According to HLE17, Ag₂TeI₄(100) surface (space group I4/m, No. 87) (12.0 Å film) has a valence band maximum below the vacuum level of 7.47 eV.
At the PET-OMat-S (machine-learned potential) level, B2 SmRh shows an atomic volume of 21.5 Å³ per atom. Measurements on SmRh (Pm-3m) find a volume of 20.78 Å³/atom (diffraction).
At the HSE06 level, the point defect Rb(Cs) in Cs₂MoF₆ (space group P3̄m1, No. 164) (1 in 6) (remark: doubtful: the cells may differ in a second way, such as a distortion that only some of them made, so their differences needn't come from the stated change) shows a ΔE_sub of 0.04 eV.
According to HSE06, Zr₂MnRh(110) surface (space group P4/mmm, No. 123) (4.5 Å film) (remark: doubtful: a missing or small moment may come from starting with too little spin, or none) has a work function φ of 3.52 eV.
At the PET-MAD-S 1.6 (machine-learned potential) level, FrCs₂NbO₄ (space group I4̄2m, No. 121) shows a highest zone-center phonon frequency of the computed cell of 775.1 cm⁻¹.
According to HSE06+D3(BJ), Cd₂ZnS₂Se (space group Cm, No. 8) has a computed maximum bandgap in the neighbourhood of the Fermi energy of 2.231 eV and a computed energy gap between occupied and unoccupied states of 2.231 eV.
According to PBEsol, the (0001) surface of Cr3C2 (space group R-3c) (6.8 Å film) has a mean nearest-neighbour (NN) spacing of 1.880 Å, a film thickness (nucleus to nucleus) of 6.294 Å and a shortest interatomic distance d_min of 1.855 Å.
According to rev-vdW-DF2, Ir substituting for Ge in GeAs2Te4 (space group R-3m) (1 in 4) (remark: doubtful: it includes the strain energy of another functional's geometry) has a ΔE_sub of 0.68 eV.
At the PBEsol level, the point defect Mo(Mn) in MnNi₂Zn (space group P4/mmm, No. 123) (1 in 8) shows a unit-cell parameter a of 3.780 Å, a lattice parameter c of 3.276 Å, an average distance from the dopant site to its 12 nearest neighbors of 2.573 Å and a ΔV_atom/V_atom of 0.912 %.
According to r2SCAN, the point defect Pd(Cu) (site 3 of 4) in MgY₃Cu₈ (space group Cm, No. 8) (1 in 24) has a unit-cell parameter a of 8.899 Å, a unit-cell parameter b of 5.154 Å, a lattice parameter c of 8.988 Å, an average distance from the dopant site to its 12 nearest neighbors of 2.837 Å and a ΔV_atom/V_atom of 0.464 %.
At the PBEsol level, Cu₂NiO₃(010) surface (space group Pmmn, No. 59) (18.7 Å film) (remark: not the ground state) shows a D(E) averaged from about 0.2 eV below to about 0.2 eV above EF of 0.582 states/eV per atom, a spin polarization ratio near the Fermi energy of -5.19 % and a maximum local spin moment of 1.357 μ_B.
According to PET-OMat-S (machine-learned potential), SrMgGa (space group Pnma, No. 62) has a B0 of 31 GPa.
According to PET-MAD-S 1.6 (machine-learned potential), TaNb₅S₈ (space group Pm, No. 6) has an isotropic shear modulus μ (Hill approximation) of 54.41 GPa, an E_Hill of 135.1 GPa, a highest zone-center phonon frequency of the computed cell of 393.7 cm⁻¹, a Nb₃S₄–Ta₃S₄ mixing energy (P63/m endmembers as reference) of -1.066 meV atom⁻¹, a Poisson's ratio (Voigt–Reuss–Hill average) of 0.241 and a polycrystalline P-wave velocity of 5.388 km/s.
According to r2SCAN, K₂C₄N₄IBr (space group C2/m, No. 12) has a B0 of 13 GPa.
According to r2SCAN, Si substituting for Ge in Bi4Ge3O12 (space group I-43d) (1 in 6) has a unit-cell parameter a of 10.51 Å, an average distance from the dopant site to its 4 nearest neighbors of 1.637 Å and a ΔV_atom/V_atom of -0.938 %.
At the LDA level, the point defect In(Te)⁰ (site 1 of 3) in In₃Ga₂Te₅ (space group C2/m, No. 12) (30-atom cell) shows a D(E) averaged from about 0.4 eV below to about 0.4 eV above EF of 0.367 states/eV per atom.